GeO2 in C222_1; PET-OMAD-S (machine-learned potential); volume: 16 Å³/atom; vs experiment: GeO2 (P42/mnm): volume 9.21 Å³/atom (diffraction)
In2Al3As5 in C2; DFT (PBE); mean electron mass: 0.06 m_e
Zr3Si3N8 in Pm; DFT (PBEsol); mean electron mass: 0.82 m_e
3C-SiC, -2% (001) biaxial strain; DFT (PBEsol); lowest optical phonon at the zone centre (negative if imaginary): 806.2 cm⁻¹; mean electronic relative permittivity: 7.017; long-wavelength refractive index (mean over directions): 2.649; birefringence (extraordinary less ordinary index): 0.026; vs experiment: unstrained SiC (6-layer polytype, P63mc): size of the birefringence 0.043 (at 589 nm, Thibault's sodium-light value); unstrained SiC (F-43m): electronic permittivity 6.52; unstrained SiC (beta, F-43m): refractive index 2.66 (at 568 nm)
ordered Na0.5Li0.5NbO3 in R3; MACE-MPA-0 (machine-learned potential); volume: 12 Å³/atom
ε-InSe, -1.5% (0001) biaxial strain; PBE+D3(BJ); lattice constant a: 3.964 Å; lattice constant c: 16.74 Å; density: 5.650 g/cm³; mean distance to the nearest neighbour: 2.642 Å; shortest distance from Se to its first shell of neighbours: 2.641 Å; longest distance from Se to its first shell of neighbours: 2.642 Å; vs experiment: unstrained InSe (P-6m2): a = 4.005, c = 16.64 Å (X-ray diffraction); unstrained InSe (phase not stated): density 5560 kg/m³
ordered AlP0.75As0.25 in Amm2; r2SCAN meta-GGA; lowest optical phonon at the zone centre (negative if imaginary): 93.25 cm⁻¹
LiSbSe2 in Cm; DFT (PBE); energy of formation: -0.6 eV/atom
GaAl4Sb5 in Imm2; DFT (PBEsol); hole mass (harmonic mean over directions): 0.145 m_e
NbMo3C2N2 in P3m1, uniaxial [11-20] strain of +1.6%, laterally clamped; DFT-LDA; density of states within about 0.2 eV of the Fermi level: 0.340 states/eV per atom
Li2SbNbO6 in R-3; MACE-MPA-0 (machine-learned potential); shear modulus (Hill average): 91.58 GPa; Young's modulus (Hill average): 223.2 GPa; elastic constant C11: 252.5 GPa; elastic constant C12: 55.32 GPa; elastic constant C13: 84.92 GPa; elastic constant C33: 233.6 GPa
ordered Si0.5Ge0.5 in P-6m2; DFT (PBE); shear modulus (Hill average): 54.84 GPa; Young's modulus (Hill average): 132.0 GPa; elastic constant C11: 157.2 GPa; elastic constant C12: 39.35 GPa; elastic constant C13: 24.12 GPa